Simulation summary

YPdP (F-43m) | r2SCANh | calculated lowest direct bandgap 1.560 eV
InAlPAs (Pmm2), +1.5% uniaxial strain along [001] | evGW0@r2SCAN | calculated lowest direct bandgap 1.708 eV
KHF (C2/m) | hybrid DFT (HSE06) | calculated lowest direct bandgap 8.256 eV
Hg2SiTe4 (I-42m) | GLLB-SC | calculated lowest direct bandgap 1.250 eV
MgCdS2 (P4/mmm) | MS-PBEl | calculated lowest direct bandgap 1.788 eV
hexagonal yttrium sesquioxide (P-3m1) | GW (G₀W₀@r2SCAN) | calculated lowest direct bandgap 6.352 eV [experiment: Y2O3 (Ia-3): band gap 5.6 eV (approximate)]
Mg2BeCdS4 (R3m) | DFT (r2SCAN) | calculated lowest direct bandgap 2.689 eV
LuBiO3 (R-3), at 2 GPa | hybrid DFT (HSE06) | calculated lowest direct bandgap 3.645 eV
LaCl2I (R-3m) | DD-RSH-CAM | calculated lowest direct bandgap 4.748 eV
K2PdF3Cl (Amm2) | DFT (PBEsol) | calculated lowest direct bandgap 1.497 eV
Be2SeTe (I-42d), +2.25% biaxial strain in the (100) plane | B3PW91 | calculated lowest direct bandgap 3.489 eV
rock-salt yttrium(III) nitride (Fm-3m) | QSGW | calculated lowest direct bandgap 1.859 eV [experiment: smallest direct gap 1.45 eV (powder, optical absorption edge)]